First-principles data

| Formula | Symmetry | Case | Method | Result | measured |
|---|---|---|---|---|---|
| orthorhombic ruthenium ditelluride | - | +1.2% strain applied along the [100] axis | HSE06@PBE | calculated band gap 0.8 eV | unstrained RuTe2 (Pa-3): band gap 0.39 eV (single crystal, optical absorption) |
| ordered Mg$_{0.5}$Cd$_{0.5}$F$_{2}$ | Cmmm | (010) biaxial strain, ε = +3% | DFT (PBE) | energy relative to the unstrained cell 14.56 meV/atom; mean in-plane stress, positive in tension 5.796 GPa | - |